DFT results

- rhombohedral Al4C3 in R-3m, -2% biaxial strain in the (10-10) plane: DD-r2SCANH computed band-gap energy 2.19 eV; vs measured: unstrained Al4C3 (R-3m): band gap = 3.0 eV (approximate value)
- AlBAsSb in R3m, at 8 GPa: GGA-PBEsol density of states within about 0.2 eV of the Fermi energy 0.301 states/eV per atom, Fermi-surface average of v<sub>F</sub> 9.671 10⁵ m/s
- BiBr₆Li₂Rb in R-3: GGA-PBEsol static dielectric constant 8.9
- Ga<sub>2</sub>Al<sub>3</sub>Se<sub>8</sub> in C2/m, No. 12: r²SCAN atomic volume 22.0 Å^3/atom
- ScCu<sub>4</sub>Ga in F-43m, No. 216: HSE12s B<sub>0</sub> 110 GPa
- Ni2In3 in P-3m1: AM05 density of states within about 0.2 eV of the Fermi energy 0.338 states/eV per atom
- SnBiTe3 in R-3: r2SCAN+D3(BJ)-ATM computed direct band gap 0.452 eV
- MnGeF<sub>6</sub> in P-1, No. 2: GGA-PBEsol modulus of rigidity (Hill average) 23.33 GPa, modulus of elasticity (Hill average) 49.52 GPa, highest zone-center phonon frequency of the computed cell 588.7 cm^-1, highest spin magnetic moment among all atomic sites 4.344 Bohr magnetons, Poisson's ratio ν<sub>H</sub> in the Hill approximation 0.061, longitudinal sound velocity v<sub>l</sub> (polycrystalline) 3.635 km s⁻¹
- MgPb<sub>3</sub>Sn<sub>2</sub>Te<sub>6</sub> in P3m1, No. 156: r²SCAN crystal density 6.997 g/cm³, mean nearest-neighbor separation 3.168 Å, length of lattice vector a 4.510 Å, c-axis lattice parameter 22.22 Å, average nearest-neighbor distance at the 6-coordinate Te site 3.197 Å
- Y<sub>3</sub>ScGe<sub>4</sub> in Cm, No. 8: GGA-PBEsol formation energy per atom -0.94 eV/atom
- Ag<sub>2</sub>CdGeTe<sub>2</sub>Se<sub>2</sub> in C2, No. 5, -0.75% biaxial strain in the (100) plane: GW (G0W0 from r2SCAN) computed band-gap energy 0.63 eV
- Fe<sub>6</sub>PbSi in P4/mmm, No. 123: GGA-PBEsol transverse acoustic velocity v<sub>T</sub> in polycrystalline form 2.549 km s⁻¹, Debye characteristic temperature from elastic data 371.2 K
- Lu<sub>2</sub>NS in R3m, No. 160: PET-OMat-S (machine-learned potential) lowest Γ-point phonon frequency excluding acoustic modes (imaginary reported as negative) 101.2 cm^-1
- HfTi<sub>2</sub>SiC<sub>4</sub> in P3m1, No. 156, +1.6% biaxial strain in the (0001) plane, other dimensions held: GGA-PBEsol strain energy E<sub>s</sub> 8.039 meV atom⁻¹, average of the two in-plane principal stresses (tension taken as positive) 6.090 GPa
- LaLuNb<sub>2</sub>O<sub>8</sub> in Cm, No. 8, +1% biaxial strain in the (001) plane: HSE computed direct band gap 4.519 eV
- CaMnSiCO<sub>6</sub> in R3, No. 146: r²SCAN m<sub>e</sub>* 0.65 m_e
- AgAuBaF₆ in C2: r2SCAN+D3(BJ)-ATM (remark: without LO-TO splitting) maximum zone-center phonon frequency (no LO-TO splitting) 602 cm^-1
- V<sub>2</sub>MoRuN<sub>2</sub> in C2, No. 5: PBEsol+DMFT highest long-lived on-site d-electron moment in the paramagnetic (PM) phase 0.169 Bohr magnetons, maximum equal-time d-shell moment 1.776 Bohr magnetons, quasiparticle mass enhancement 1/Z 1.235
- MgTlAlSeTe3 in P1: GGA-PBEsol reciprocal of the direction-averaged inverse hole effective mass 0.241 m_e, modulus of rigidity (Hill average) 14.03 GPa, modulus of elasticity (Hill average) 35.90 GPa, Poisson's ratio ν<sub>H</sub> in the Hill approximation 0.279, longitudinal sound velocity v<sub>l</sub> (polycrystalline) 2.912 km s⁻¹
- CrS<sub>2</sub> in Pa-3, No. 205: PBEsol+DMFT computed band-gap energy 0.00 eV
- 2H-AgAlO<sub>2</sub>: PBE0 computed band-gap energy 3.62 eV; vs measured: AgAlO2 (Pna21): band gap = 2.8 eV (powder)
- SrZn<sub>3</sub> in R-3m, No. 166: r2SCAN+D4 (remark: doubtful: it includes the strain energy of another functional's geometry) formation energy per atom -0.21 eV/atom
- TaNbCo<sub>3</sub>Ag in R3m, No. 160, on the lattice of TaNbCo3Cu: HSE lowest Γ-point phonon frequency excluding acoustic modes (imaginary reported as negative) -95.89 cm^-1
- WAl<sub>5</sub> in R-3c, No. 167: r²SCAN formation energy per atom -0.17 eV/atom
- NaAg<sub>2</sub>AlF<sub>6</sub> in R-3, No. 148: HSE computed direct band gap 4.636 eV
- ZrCu<sub>2</sub>Ga in Fm-3m, No. 225: DFT-LDA lowest Γ-point phonon frequency excluding acoustic modes (imaginary reported as negative) 144.0 cm^-1
- Hg<sub>6</sub>S<sub>3</sub>SeTe<sub>2</sub> in P3m1, No. 156: PET-OMAD-S (machine-learned potential) B<sub>0</sub> 48 GPa
- Ca<sub>2</sub>MgY in P4mm, No. 99: PET-OMAD-S (machine-learned potential) atomic volume 33.0 Å^3/atom
- AlRuAs in P4/nmm: HSEsol (remark: without LO-TO splitting) maximum zone-center phonon frequency (no LO-TO splitting) 416 cm^-1
- VFe<sub>3</sub> in Pm-3m, No. 221: r²SCAN (remark: doubtful) density of states within about 0.2 eV of the Fermi energy 0.958 states/eV per atom, Fermi-surface average of v<sub>F</sub> 2.217 10⁵ m/s, spin polarization P close to the Fermi level -93.44 %, highest spin magnetic moment among all atomic sites 2.403 Bohr magnetons
- K<sub>2</sub>H<sub>2</sub>TeS in Cm, No. 8: GGA-PBEsol highest zone-center phonon frequency of the computed cell 3950 cm^-1, KHTe–KHS mixing energy (P1 endmembers as reference) 9.861 meV atom⁻¹
- rock-salt InP in Fm-3m, -0.75% uniaxial strain along [111]: DFT-LDA lowest Γ-point phonon frequency excluding acoustic modes (imaginary reported as negative) 178.3 cm^-1